First-principles data

| Formula | Symmetry | System | Method | Theoretical E_gap [eV] | observed |
|---|---|---|---|---|---|
| monoclinic C₄H₄N₆O₅ | No. 14 | - | HISS+SOC | 2.85 | optical gap 2.45 eV (295 K, optical absorption edge) |
| monoclinic Cd₂SnSiAs₄ | No. 5 | - | r2SCAN0 | 1.74 | - |
| tetragonal K₂NiH₄ | No. 139 | shear strain of +1.5% between the [001] and [100] directions | HSE06 | 3.15 | - |
| cubic BaZrO3 | Pm-3m | - | GLLB-SC | 6.17 | band gap 5.0 eV (perovskite, powder, optical spectroscopy) |
| orthorhombic Mg₂PN₃ | No. 36 | +1.2% strain applied along the [010] axis | PBEsol | 3.55 | unstrained Mg2PN3 (Cmc21): band gap 5.0 eV (powder, diffuse reflectance) |
| trigonal Ge₃S₂Te₄ | No. 156 | -0.5% (0001) biaxial strain | HSE06 | 0.00 | - |
| orthorhombic Bi₂GeO₅ | No. 36 | -2.4% strain applied along the [010] axis | HSE06 | 3.84 | Bi2GeO5 (orthorhombic, Cmc21): optical gap 3.35 eV (powder, nanostructure, from absorption edge near 370 nm, nanosheet microflowers, UV-vis diffuse reflectance) |
| C15 ScAl₂ | - | lattice fixed to that of UAl₂ | HSE06 | 0.00 | unstrained ScAl2 (C15 (Cu2Mg type), Fd-3m): band gap 0 eV (a metal, no gap) |